{"formula": "GeBi2Te4", "case": "sheet, +2% uniaxial strain along a shortest lattice vector, other dimensions held", "xc": "DFT-PBEsol", "effective mass of electrons [m₀]": 0.11}
{"formula": "titanium orthosilicate", "sg": "No. 65", "xc": "DFT-PBE", "effective mass of electrons [m₀]": 0.85}
{"formula": "WSSe", "sg": "No. 164", "case": "+2% uniaxial strain along [11-20], other dimensions held", "xc": "DFT (LDA)", "remark": "doubtful", "effective mass of electrons [m₀]": 0.53}
{"formula": "SiH", "sg": "No. 164", "case": "-2% biaxial strain in the (0001) plane", "xc": "r2SCAN+D3(BJ)", "effective mass of electrons [m₀]": 0.30}
{"formula": "Li2TaNbO6", "sg": "R3", "case": "at 2.5 GPa", "xc": "rev-vdW-DF2", "remark": "doubtful", "effective mass of electrons [m₀]": 2.89}
{"formula": "beta-copper(I) chloride", "xc": "DFT-PBE", "effective mass of electrons [m₀]": 0.19, "lab value": "CuCl (F-43m): electron mass = 0.5 m_e (quoted handbook value)"}
{"formula": "ScCu2InO4", "sg": "No. 12", "case": "-1.5% biaxial strain in the (010) plane", "xc": "LDA+U", "effective mass of electrons [m₀]": 0.48}
{"formula": "monoclinic zirconia", "sg": "No. 14", "xc": "GLLB-SC", "effective mass of electrons [m₀]": 1.59}
{"formula": "Si5GeN8", "sg": "Pm", "case": "-0.8% biaxial strain in the (100) plane", "xc": "AM05", "effective mass of electrons [m₀]": 0.73}
{"formula": "AlB7N8", "sg": "Cm", "case": "at 1 GPa", "xc": "GFN1-xTB (tight binding)", "remark": "doubtful: it relaxed to a cell whose proportions differ from the given one's by over 8%", "effective mass of electrons [m₀]": 1.20}
{"formula": "Sn4SSe3", "sg": "No. 6", "xc": "vdW-DF2", "remark": "doubtful", "effective mass of electrons [m₀]": 0.34}
{"formula": "GeSi3O8", "sg": "C2", "case": "-1% uniaxial strain along [010]", "xc": "DFT-PBEsol", "effective mass of electrons [m₀]": 0.59}
{"formula": "BaSr2Ti3O9", "sg": "No. 123", "xc": "DFT-PBEsol", "effective mass of electrons [m₀]": 0.55}
{"formula": "Mg2GeSiO6", "sg": "No. 9", "case": "+2.4% uniaxial strain along [010]", "xc": "DFT-PBE", "effective mass of electrons [m₀]": 0.44}
{"formula": "CsAsI4", "sg": "No. 65", "xc": "DFT-r2SCAN", "remark": "doubtful", "effective mass of electrons [m₀]": 0.50}
{"formula": "AsI3", "sg": "R-3", "case": "+2% uniaxial strain along [1-100], other dimensions held", "xc": "rev-vdW-DF2", "effective mass of electrons [m₀]": 0.50}
{"formula": "CaH4ZnO4", "case": "sheet, +0.5% biaxial strain in its plane", "xc": "GLLB-SC", "effective mass of electrons [m₀]": 0.59}
{"formula": "Ge2ZrSiO6", "sg": "No. 25", "case": "on the lattice of Ge2ZrTiO6", "xc": "DFT-PBEsol", "effective mass of electrons [m₀]": 0.41}
{"formula": "Zn2TiGeO6", "sg": "No. 146", "xc": "DFT-PBE", "effective mass of electrons [m₀]": 0.91}
{"formula": "cubic LaAlO3", "sg": "Pm-3m", "case": "+2% biaxial strain in the (111) plane", "xc": "PBE+D4", "effective mass of electrons [m₀]": 0.58}
{"formula": "InAl4N5", "sg": "No. 166", "case": "-1.5% biaxial strain in the (0001) plane", "xc": "DFT-PBEsol", "effective mass of electrons [m₀]": 0.52}
{"formula": "LaYAl2O6", "sg": "P4/mmm", "case": "at 2.5 GPa", "xc": "DFT-PBE", "effective mass of electrons [m₀]": 0.52}
{"formula": "AgInPt3O8", "sg": "R3m", "xc": "DFT-PBEsol", "effective mass of electrons [m₀]": 0.53}
{"formula": "ZnIn2SiO6", "sg": "No. 148", "xc": "DFT-PBEsol", "effective mass of electrons [m₀]": 0.22}
{"formula": "copper(I) iodide", "sg": "No. 156", "case": "-1% biaxial strain in the (0001) plane", "xc": "GLLB-SC", "effective mass of electrons [m₀]": 0.23, "lab value": "unstrained CuI (F-43m): electron mass = 0.33 m_e"}
{"formula": "KAgO", "sg": "No. 139", "xc": "DFT-PBE", "effective mass of electrons [m₀]": 0.59}
{"formula": "WMo3S4Se4", "sg": "No. 6", "case": "+1% biaxial strain in the (001) plane", "xc": "DFT-PBE", "effective mass of electrons [m₀]": 0.66}
{"formula": "Ga4PAs3", "sg": "No. 156", "case": "at 1.5 GPa", "xc": "DFT-PBE", "effective mass of electrons [m₀]": 0.05, "lab value": "GaP0.25As0.75 (alloy, F-43m): electron mass = 0.15 m_e (5.7e+18 carriers per cm³, 300 K, n-type, reflectivity and Faraday rotation)"}
{"formula": "wurtzite cadmium selenide", "sg": "No. 186", "case": "+2.4% biaxial strain in the (0001) plane", "xc": "PBE+D3(BJ)", "effective mass of electrons [m₀]": 0.06, "lab value": "unstrained CdSe (P63mc): electron mass = 0.13 m_e (at Γ)"}
{"formula": "WMoS2Se2", "sg": "No. 187", "xc": "GFN1-xTB (tight binding)", "effective mass of electrons [m₀]": 0.59}
{"formula": "Ga2GeSiO7", "sg": "No. 8", "xc": "DFT-PBE", "effective mass of electrons [m₀]": 0.32}
{"formula": "wurtzite-derived magnesium germanium nitride", "case": "-2.25% biaxial strain in the (001) plane", "xc": "DFT-PBE", "effective mass of electrons [m₀]": 0.25}